{"compound": "Ba3V2O8", "space_group": "R-3m", "method": "GGA-PBE", "a [Å]": 5.855, "unit-cell parameter c [Å]": 21.413, "experiment": "a = 5.781, c = 21.289 Å (powder X-ray diffraction)"}
{"compound": "lutetium nitride", "space_group": "Fm-3m", "method": "OFR2", "a [Å]": 4.715, "experiment": "a = 4.74 Å (B1)"}
{"compound": "Na2W2O7", "space_group": "Cmce", "method": "HSEsol", "a [Å]": 7.175, "b [Å]": 11.839, "unit-cell parameter c [Å]": 14.711, "experiment": "a = 7.216, b = 11.899, c = 14.716 Å (diffraction, on the paper's own axes)"}
{"compound": "orthorhombic iodine", "method": "r²SCANh", "a [Å]": 7.711, "b [Å]": 4.664, "unit-cell parameter c [Å]": 9.905, "experiment": "a = 7.258, b = 4.783, c = 9.824 Å (293 K, selected crystallographic value, on the paper's own axes)"}
{"compound": "rocksalt barium selenide", "space_group": "Fm-3m", "method": "LAK", "single-crystal elastic constant C33 [GPa]": 87.4, "single-crystal elastic constant C44 [GPa]": 17.0, "single-crystal elastic constant C66 [GPa]": 17.0}
{"compound": "hexagonal close-packed osmium", "method": "HSE06", "a [Å]": 2.728, "unit-cell parameter c [Å]": 4.284, "experiment": "a = 2.736, c = 4.319 Å (hexagonal, 291 K)"}
{"compound": "Na2Ti3O7", "space_group": "P21/m", "method": "revPBE+D3", "a [Å]": 8.529, "b [Å]": 3.798, "unit-cell parameter c [Å]": 9.118, "unit-cell angle β [degrees]": 101.80}
{"compound": "bismuth tellurochloride", "space_group": "P6_3mc", "system": "using the r2SCAN-rVV10 relaxed structure", "method": "LC-ωPBE", "calculated smallest direct gap [eV]": 5.91, "experiment": "band gap 0.7 eV (polar hexagonal layered, optical spectroscopy)"}
{"compound": "farringtonite magnesium phosphate", "space_group": "P2_1/c", "method": "r²SCAN", "calculated smallest direct gap [eV]": 5.97}
{"compound": "Ba2Cu3O4Cl2", "space_group": "I4/mmm", "method": "r²SCAN+U", "local spin moment on Cu [μB]": 0.68, "experiment": "ordered moment 0.61 μB (for Cu, 5 K, neutron powder diffraction)"}
{"compound": "sodium bromate", "space_group": "P2_13", "method": "HSE06+D3", "calculated smallest direct gap [eV]": 6.53}
{"compound": "matlockite-type BaClF", "space_group": "P4/nmm", "method": "AM05", "calculated electronic band gap [eV]": 5.39}